La2O2P (Cmce); r²SCAN; total magnetic moment per atom: 0.0 μB/atom
OsZn4 (P-3m1); GGA-PBEsol; total magnetic moment per atom: 0.0 μB/atom
Ra5Sc4O11 (Cmce); r²SCAN; total magnetic moment per atom: 0.0 μB/atom
KGaH2 (P3121); r²SCAN; total magnetic moment per atom: 0.0 μB/atom
CoNi2Ti (P4/mmm); r²SCAN; total magnetic moment per atom: 0.2 μB/atom
BCdLuO4 (Pnma); r²SCAN; total magnetic moment per atom: 0.0 μB/atom
Ge2La2Mg (P4/mbm); r²SCAN; total magnetic moment per atom: 0.0 μB/atom
CuLa2Si2 (Cmcm); GGA-PBEsol; total magnetic moment per atom: 0.0 μB/atom
Mo8ZnSb (P4mm); r²SCAN; total magnetic moment per atom: 0.0 μB/atom
Cs2SbBr6 (Fm-3m); vdW-DF-cx; total magnetic moment per atom: 0.0 μB/atom
CaCu5-type Ni5Th; GGA-PBE; total magnetic moment per atom: 0.2 μB/atom
Eu2H2N (P-3m1); r²SCAN (remark: the magnetic order is undecided); total magnetic moment per atom: 0.0 μB/atom
full-Heusler BiPd2Y; r²SCAN+rVV10; total magnetic moment per atom: 0.0 μB/atom
Ag2AsCPd8 (P4/mmm); r²SCAN; total magnetic moment per atom: 0.0 μB/atom
O3ScSm (R-3c); r²SCAN (remark: 4f moments left out); total magnetic moment per atom: 0.0 μB/atom
ordered CaTe0.5Se0.5 (P4/mmm); r²SCAN+rVV10; total magnetic moment per atom: 0.0 μB/atom
antiperovskite CGaMn3; GGA-PBEsol; total magnetic moment per atom: 0.8 μB/atom; vs experiment: saturation moment per atom = 0.6622 μB (powder, in a saturating field, 4.2 K, high-field magnetisation)
Ga2Th (P6/mmm); GGA-PBE; total magnetic moment per atom: 0.0 μB/atom
melilite-type Be2O7SiY2; r²SCAN; total magnetic moment per atom: 0.0 μB/atom
Lu2Pd2Sm (R3); r²SCAN (remark: 4f moments left out); total magnetic moment per atom: 0.0 μB/atom
CuH2Rb (P4/mmm); r²SCAN; total magnetic moment per atom: 0.0 μB/atom
Ga8Hf2Ni (P4/mmm); r²SCAN; total magnetic moment per atom: 0.0 μB/atom
Nd4Ni2PbSb3 (R3m); r²SCAN (remark: 4f moments left out); total magnetic moment per atom: 0.0 μB/atom
HfNF (P21/c); GGA-PBEsol; total magnetic moment per atom: 0.0 μB/atom
Cu2ErGe2 (I4/mmm); r²SCAN (remark: 4f moments left out); total magnetic moment per atom: 0.0 μB/atom
HfPtSn (F-43m); r²SCAN; total magnetic moment per atom: 0.0 μB/atom
LuPtY2 (Pnma); r²SCAN (remark: the magnetic order is undecided); total magnetic moment per atom: 0.3 μB/atom
Ba2ClP (Fd-3m); r²SCAN+rVV10; total magnetic moment per atom: 0.0 μB/atom
HfN2S2Tb2 (R3m); r²SCAN (remark: 4f moments left out); total magnetic moment per atom: 0.0 μB/atom
Ta2Pd (P4/nmm); r²SCAN; total magnetic moment per atom: 0.0 μB/atom
FO5TaU (P-1); r²SCAN+rVV10; total magnetic moment per atom: 0.0 μB/atom
YbPtZn (Pnma); r²SCAN; total magnetic moment per atom: 0.0 μB/atom